Calculated properties

* tetragonal Ca3Hg2 (P4/mbm): GGA-PBEsol a-axis lattice constant 8.367 angstrom, c-axis lattice parameter 4.167 angstrom, density 5.936 g/cc, mean distance to the closest neighbouring atom 3.202 angstrom, shortest interatomic contact 3.192 angstrom; vs experiment: a = 8.476, c = 4.197 Å (U3Si2 type)
* monoclinic C3HfTa2 (C2/m), Nb substituting for Ta, 1/10 substitution: GGA-PBE energy of substitution 0.1 eV
* hexagonal NiSe (P63/mmc): MACE-MPA-0 (machine-learned potential) formation enthalpy -0.2 eV/atom; vs experiment: NiSe (phase not stated): formation enthalpy = -14.7 kcal/mol, or -0.319 eV/atom (precipitated)
* AsGaInN, slab cut parallel to the (11-20) plane, ~8 Å thick, indexed on the ordered crystal's axes: PBE+D3(BJ) IP 5.1 eV
* orthorhombic ordered Zr0.5Ti0.5O2 (Pmc2_1), N substituting for O (next to 1 Ti and 2 Zr), 1/16 substitution: r2SCAN meta-GGA total magnetic moment per cell 1 μB, max. atomic spin moment ms 0.599 μB
* ZrTiN2 (Pmmn), neutral N vacancy (next to 2 Ti and 4 Zr), 32-atom cell: GGA-PBEsol mean density of states in a window of roughly ±0.4 eV centred on EF 0.405 states/eV per atom
* orthorhombic ordered Cd0.5Zn0.5S0.5Se0.5 (Pmc2_1): DFT-LDA calculated widest band gap in the vicinity of the Fermi level 0.796 eV, calculated E_gap (HOMO-LUMO) 0.796 eV; vs experiment: Cd0.5Zn0.5S0.5Se0.5 (wurtzite, P63mc): band gap = 2.43 eV (film, 300 K, optical transmission)
* orthorhombic BiZn (Pbca): WC mean density of states in a window of roughly ±0.4 eV centred on EF 0.160 states/eV per atom
* Se4SnTi, Bi substituting for Se (next to 1 Sn and 2 Ti) in a sheet, doped with 12.5% bismuth: r2SCAN meta-GGA mean density of states in a window of roughly ±0.4 eV centred on EF 0.262 states/eV per atom
* W2S3Te (Pmc21), sheet, 2 layers: r²SCAN+D3(BJ) average electron effective mass 0.44 mₑ
* (11-20) trigonal MoTaW surface (P3m1), thickness t = 6.8 Å: rev-vdW-DF2 work function φ 5.0 eV
* Sn2SiGe3 (P3m1): GGA-PBEsol atomic volume 26 Å³/atom
* (010) orthorhombic Ge2N2O surface (Cmc2_1), thickness t = 5.8 Å: PBE+D3 CBM depth below vacuum 4.7 eV
* monoclinic ordered ZnSn0.5Si0.5N2 (Pc): GGA-PBEsol density 5.889 g/cc, mean distance to the closest neighbouring atom 1.885 angstrom, a-axis lattice constant 5.254 angstrom, b 6.512 angstrom, c-axis lattice parameter 5.498 angstrom, lattice angle β of the conventional cell 90.15 deg
* (010) orthorhombic IrO4Ti surface (Cmmm), thickness t = 12.9 Å: MACE-MPA-0 (machine-learned potential) surface energy γ 0.6 J/m²
* orthorhombic ordered NiGe0.5Si0.5 (Pmn2_1): GGA-PBEsol lowest Γ-point phonon frequency excluding acoustic modes (imaginary reported as negative) 126.4 1/cm
* tetragonal CuSn2Zr (P4/nmm): GGA-PBEsol elastic modulus C33 147.5 GPa, elastic modulus C44 50.20 GPa, Poisson's ratio (Hill) 0.296, longitudinal sound velocity vl (polycrystalline) 4.536 km s⁻¹, transverse elastic wave velocity in the polycrystal 2.443 km s⁻¹, elastic Debye temperature θD 301.4 K
* rhombohedral GeSb2Se4 (R3m), neutral Se-on-Ge antisite, 28-atom simulation cell, with respect to the elemental phases: PET-OMAD-S (machine-learned potential) (remark: doubtful: it includes the strain energy of another functional's geometry) defect formation enthalpy ΔHf 1.1 eV
* (11-20) rhombohedral ordered Ga0.5Al0.5Sb surface (R3m), thickness t = 4.4 Å: GGA-PBE surface energy γ 0.4 J/m²
* (010) monoclinic ordered Ta0.5Nb0.5P surface (Pc), thickness t = 14.1 Å: GGA-PBEsol work function φ 4.1 eV
* tetragonal LiPd2Tl (I4/mmm), Pb substituting for Tl, 1/8 substitution: LAK mean density of states in a window of roughly ±0.4 eV centred on EF 0.270 states/eV per atom
* CdGa2SnO6 (P-3m1): GGA-PBE calculated E_gap (HOMO-LUMO) 0.000 eV
* (11-20) hexagonal HfN2W surface (P-6m2), thickness t = 4.4 Å: GGA-PBEsol mean density of states in a window of roughly ±0.2 eV centred on EF 0.542 states/eV per atom
* rhombohedral ordered Sn0.1Ge0.6Si0.3 (R3m), neutral O interstitial defect, 30-atom simulation cell, with respect to the elemental phases: GGA-PBE (remark: doubtful: it relaxed to a cell whose proportions differ from the given one's by over 8%) defect formation enthalpy ΔHf -2.2 eV
* (110) tetragonal CHfNTi surface (P4/mmm), thickness t = 4.4 Å: GGA-PBE mean distance to the closest neighbouring atom 2.136 angstrom, geometric slab thickness excluding atomic radii 2.376 angstrom, shortest interatomic contact 2.131 angstrom
* cubic iron triantimonide (Im-3): DFT-LDA mean density of states in a window of roughly ±0.4 eV centred on EF 0.796 states/eV per atom, near-EF spin polarization -45.80 %, max. atomic spin moment ms 0.748 μB
* CrF3 (R-3c), O substituting for F, 1 in 24: GGA-PBE energy of substitution 1.6 eV
* cubic Sb2Zn (Pa-3): PET-OMat-S (machine-learned potential) formation enthalpy 0.1 eV/atom
* B1 aluminum arsenide: rSCAN atomic volume 18 Å³/atom; vs experiment: AlAs (F-43m): volume = 22.67 Å³/atom (diffraction)
* CoFeNi, slab cut parallel to the (001) plane, film thickness ~12 Å, plane indexed on the ordered lattice, Pd replacing the outermost Fe atoms: BLYP work function φ 4.7 eV
* cubic ordered Sn0.125Si0.375Ge0.5 (P-43m), neutral Ge-site vacancy, 32-atom simulation cell, with respect to the elemental phases: PET-OMAD-S (machine-learned potential) defect formation enthalpy ΔHf 1.8 eV
* Sr2Ca2InBi (Pmm2): GGA-PBE atomic volume 38 Å³/atom